* GaAl2N3 (P63mc), +0.5% biaxial strain in the (0001) plane: HSE calculated E_gap 4.55 eV; vs experiment: GaAl2N3 (alloy, P63mc): band gap 4.87 eV (film, optical transmittance and reflectance)
* W2NbRu2Cu intermetallic (P4mm, tetragonal), cell parameters taken from Ta2NbRu2Cu: GGA-PBEsol (remark: doubtful) Drude plasma energy ħω_p along the c axis 2.225 eV, ρ0 × λ (∥ c) 27.53 10⁻¹⁶ Ω m²
* tellurium (P3_121, trigonal), at 1.5 GPa: r²SCAN length of lattice vector a 4.409 Å, c lattice constant 5.948 Å, volumetric mass density 6.348 g/cm³, mean distance to the closest neighbouring atom 2.859 Å, minimum distance from Te to its nearest neighbors 2.859 Å, distance from Te to its farthest first-shell neighbor 2.859 Å; vs experiment: Te (metallic, P3121) at ambient pressure: density 6.25 g/cm³ (293 K); Te (α, P3121) at ambient pressure: a = 4.45, c = 5.93 Å
* Rb2LiAlF6 (rubidium lithium aluminum fluoride) (Fm-3m, cubic): HSE formation energy -3.30 eV/atom
* TaPd6Al intermetallic (P4/mmm, tetragonal): PET-OMat-S (machine-learned potential) formation energy -0.60 eV/atom
* Zr4TiZn intermetallic (P4/mmm, tetragonal): GGA-PBEsol formation energy -0.06 eV/atom
* Sc6Al2O (scandium aluminum oxide) (Fm-3m, cubic): HSE03 average DOS within approximately ±0.2 eV of the Fermi level 0.880 states/eV per atom, Hill shear modulus 51.45 GPa, polycrystalline Young's modulus (Hill) 128.0 GPa, elastic tensor component C11 128.5 GPa, elastic tensor component C12 60.84 GPa, elastic tensor component C44 68.17 GPa
* VMnIrNi intermetallic (Pmmm, orthorhombic), -2% uniaxial strain parallel to [100]: optB88-vdW (remark: doubtful) net spin moment 0.41 μ_B/atom